First-principles data

intermetallic PuRh$_{3}$ (Pm$\bar{3}$m, No. 221), under biaxial strain of +1.2% in the (111) plane; r²SCAN+SOC; volume per atom 16 Å^3/atom [observed: unstrained PuRh3 (Pm-3m): volume = 16.11 Å³/atom (diffraction)]
MnIrO4 (P2/m), -2% biaxial strain in the (100) plane; r²SCAN+rVV10 (remark: doubtful); volume per atom 11 Å^3/atom